{"formula": "Ta₂Te", "sg": "P4/nmm", "xc": "r²SCAN", "bulk elastic modulus [GPa]": 54}
{"formula": "YB₂C₂", "sg": "P4/mbm", "xc": "r²SCAN", "bulk elastic modulus [GPa]": 185, "lab value": "bulk modulus 116 GPa (polycrystal)"}
{"formula": "Tl2Ge3S4", "sg": "P-3m1", "xc": "r2SCAN+rVV10", "bulk elastic modulus [GPa]": 38}
{"formula": "Zn₂WO₄", "sg": "C2/c", "xc": "r2SCAN+U", "bulk elastic modulus [GPa]": 92}
{"formula": "copper(II) nitrate (Cu(NO₃)₂)", "sg": "I4₁/a", "xc": "r2SCAN+U", "bulk elastic modulus [GPa]": 2}
{"formula": "Ca₃Y₇Ge₆", "sg": "P312", "xc": "r²SCAN", "bulk elastic modulus [GPa]": 63}
{"formula": "Mn₃Fe₂GeSi₂", "sg": "Cmcm", "xc": "r²SCAN", "bulk elastic modulus [GPa]": 129}
{"formula": "Sr₂Nb₃Ru₈Sn₅", "sg": "I4/mmm", "xc": "r2SCAN+rVV10", "bulk elastic modulus [GPa]": 106}
{"formula": "KEuCo4P4", "sg": "Cmmm", "xc": "r²SCAN", "bulk elastic modulus [GPa]": 70}
{"formula": "corundum-type Mg₄Ta₂O₉", "xc": "r²SCAN", "bulk elastic modulus [GPa]": 163}
{"formula": "Ba2Hf6N9", "sg": "P-31m", "xc": "r²SCAN", "bulk elastic modulus [GPa]": 157}
{"formula": "Cs₈Fe₈SnGe₁₅O₄₈", "sg": "P1", "xc": "r2SCAN+U", "bulk elastic modulus [GPa]": 34}
{"formula": "BaGeO3", "sg": "P21", "xc": "r²SCAN", "bulk elastic modulus [GPa]": 60}
{"formula": "ScSbO4", "sg": "P2/c", "xc": "r2SCAN+rVV10", "bulk elastic modulus [GPa]": 201}
{"formula": "Na₂PdSnSe₄", "sg": "I4/mcm", "xc": "r²SCAN", "bulk elastic modulus [GPa]": 28}
{"formula": "Bi₆As₁₀O₂₃", "sg": "P1", "xc": "r2SCAN+rVV10", "bulk elastic modulus [GPa]": 30}